DFT results

[TASK] ilmenite-type ZnGeO₃: computed E_gap = 4.17 eV
[r²SCAN] Ca₂Pd₅As₂ (calcium palladium arsenide) (P4/mmm): density ρ = 7.80 g/cm³, E_compound − E_competing phases = 46 meV per atom, atomization energy per atom = 4.13 eV atom⁻¹, DOS(E_F) = 0.34 per eV per atom
[HSE] Ta₂As₄O₁₁ (P1̄): computed E_gap = 4.45 eV
[a learned potential, on slabs that it relaxed and DFT didn't] Sr3Bi2O (Cmcm): average surface energy of the equilibrium crystal shape from slabs relaxed with a machine-learned potential rather than DFT = 0.61 J/m^2, area fraction of the dominant facet family in the Wulff shape (MLIP-relaxed slabs, no DFT relaxation) = 22 %, Wulff shape flatness (MLIP-relaxed slabs, no DFT relaxation) = 1.208, Wulff shape elongation (MLIP-relaxed slabs, no DFT relaxation) = 1.02, Wulff particle sphericity Ψ (surface slabs relaxed by a machine-learning force field, not DFT) = 0.95
[G0W0 from r²SCAN] LiBS2 (I-42d): computed G0W0+SOC direct band gap = 3.96 eV, computed G0W0+SOC direct–fundamental gap difference = 0.00 eV
[the study of adsorption in HSE06 (starting from r²SCAN's structures)] ScGe₂ (scandium germanide) (Cmcm), (111) surface plane: H adsorption energy (HSE06) = 0.04 eV, S adsorption energy (HSE06) = -1.38 eV, E_ads(H) − E_ads(S) (HSE06) = 1.42 eV
[r²SCAN+rVV10] ScTaGe (scandium tantalum germanide) (P4/nmm): elongation ratio of the Wulff shape = 1, Wulff shape flatness = 1.492, largest {hkl} Wulff area fraction = 33 %, mean surface energy of the equilibrium morphology = 1.86 J/m^2, ΔE_f (5 nm particle) = -0.392 eV atom⁻¹, particle sphericity from the Wulff construction = 0.91
[HSE] CuAuS (copper gold sulfide) (Cmme): computed E_g (direct) = 2.56 eV, computed band gap with SOC = 2.33 eV
[r²SCAN] Tm-Zn-Al compound TmZnAl (P6₃/mmc): density ρ = 7.34 g/cm³, E_compound − E_competing phases = 16 meV per atom, DOS(E_F) = 0.60 per eV per atom
[HSE] MgAl₆O₁₀ (magnesium aluminum oxide) (Cm): density ρ = 3.64 g/cm³, E_compound − E_competing phases = 37 meV per atom
[r²SCAN+rVV10] rock salt PbPo: formation energy from the elements = -0.33 eV atom⁻¹
[r²SCAN] Mn-Cu-Al compound MnCuAl₂ (I4/mmm): G = 47 GPa, modulus of elasticity = 124 GPa
[learned potential, on a structure that it relaxed and DFT didn't] ErNi₄B (erbium nickel boride) (P6/mmm), (0001) surface plane: adsorption energy of CO predicted by a machine-learned interatomic potential on its own optimized structure, with no DFT optimization = -1.77 eV
[r²SCAN+U] LaMoO4 (C2/c): computed E_g (direct) = 1.14 eV, computed band gap with SOC = 1.12 eV
[r²SCAN] Fe7Co24Sn (Pm-3m): maximum on-site magnetic moment = 2.97 μB, μ_0M_s = 1.99 T, abs((N_↑ − N_↓)/(N_↑ + N_↓)) at E_F = 51 %, magnetic energy difference ΔE = E_other − E_FM (lowest-energy other order) = 144 meV per magnetic atom
[r²SCAN] Cu₂MgGeSe₄ (I4̄2m): computed E_g (direct) = 0.44 eV
[GGA-PBEsol] Ti-Ir-Al compound Ti₃Ir₃Al₂ (R3m): total magnetic moment per atom = 0.00 μB/atom
[r²SCAN] Ta2GeB (P63/mmc): total magnetic moment per atom = 0.00 μB/atom
[r²SCAN+rVV10] Cu₂ZnSiTe₂Se₂(100) slab (C2) (remark: about 0.6 eV more on a face of like energy): depth of the conduction band minimum below the vacuum level in semilocal DFT = 3.67 eV, semilocal ionization energy = 4.58 eV
[r²SCAN] NiRhGa (P-3m1): formation energy from the elements = -0.42 eV atom⁻¹
[HSE] cubic HfW₂O₈: computed E_g (direct) = 5.53 eV
[r²SCAN+U] KBaFeO₃ (potassium barium iron oxide) (Cmce): formation energy from the elements = -2.19 eV atom⁻¹
[r²SCAN] Cd4ZnS5 (P63mc): computed E_g (direct) = 1.69 eV
[HSE] mullite-type Al₅O₆(BO₃): cell volume per atom = 10.9 Å³ per atom; vs experiment: volume 10.91 Å³/atom (diffraction)
[r²SCAN] MoSe (molybdenum selenide) (P6₃/m): bulk modulus = 26 GPa
[r²SCAN+rVV10] HoTeI(013) slab (Pmmn): surface energy = 0.24 J/m^2
[r²SCAN] ZrN (zirconium nitride) (P6₃/mmc), neutral N monovacancy (VN), in the nitrogen-rich limit: formation enthalpy = 4.25 eV
[HSE] tetradymite (Bi₂Te₂S) (R3̄m): computed E_gap = 0.80 eV; vs experiment: band gap 0.22 eV (polycrystal, from the Seebeck coefficient against temperature)
[r²SCAN] Th5C4F (C2/m), (201) surface: surface energy = 1.12 J/m^2
[r²SCAN] CaMgTi₂O₆ (calcium magnesium titanium oxide) (Pmc2₁): total magnetic moment per atom = 0.00 μB/atom
[r²SCAN] BaZnO₂ (barium zinc oxide) (P3₁21): formation energy from the elements = -2.26 eV atom⁻¹
[r²SCAN] Nb₃AlC₂ (niobium aluminum carbide) (P6₃/mmc), (101̄0) surface plane: work function = 3.94 eV